r2SCAN run on VB4 [Pnnm] finished: volume per atom = 8 Å^3/atom
r2SCAN+rVV10 run on CoMnAsF [Pmm2, No. 25] finished: volume per atom = 14 Å^3/atom
r2SCAN run on CrNb6O7 (chromium niobium oxide) [R-3, No. 148] finished: volume per atom = 12 Å^3/atom
r2SCAN+rVV10 run on BiPd2ZrS6 (bismuth palladium zirconium sulfide) [P-1, No. 2] finished: volume per atom = 23 Å^3/atom
r2SCAN+rVV10 run on TbTiVN4 (terbium titanium vanadium nitride) [P-1, No. 2] finished: volume per atom = 14 Å^3/atom
r2SCAN+rVV10 run on SnMoSe5 (tin molybdenum selenide) [P3, No. 143] finished: volume per atom = 24 Å^3/atom
r2SCAN+U run on CaNiIn2O5 (calcium nickel indium oxide) [C2/m, No. 12] finished: volume per atom = 12 Å^3/atom
r2SCAN run on Cs2MnBr4 [P42/nnm] finished: volume per atom = 40 Å^3/atom [experiment: Cs2MnBr4 (Pnma): volume 38.27 Å³/atom (diffraction)]
r2SCAN+rVV10 run on Cr3BS6 [Pnma, No. 62] finished: volume per atom = 16 Å^3/atom
r2SCAN run on MgNiAl5 [P4/mmm] finished: volume per atom = 16 Å^3/atom
r2SCAN run on intermetallic CaCr6Sn [Pmma, No. 51] finished: volume per atom = 17 Å^3/atom
r2SCAN+rVV10 run on Si2Bi2Se [P-3, No. 147] finished: volume per atom = 28 Å^3/atom
r2SCAN run on MgCuZn3 [Cm] finished: volume per atom = 15 Å^3/atom
r2SCAN run on Au2GaSi2 (gold gallium silicide) [P63/mmc, No. 194] finished: volume per atom = 18 Å^3/atom
r2SCAN run on Sc5Ge2 (scandium germanide) [P4/mmm, No. 123] finished: volume per atom = 22 Å^3/atom
r2SCAN run on Mo2CoB2 [P4/mbm] finished: volume per atom = 10 Å^3/atom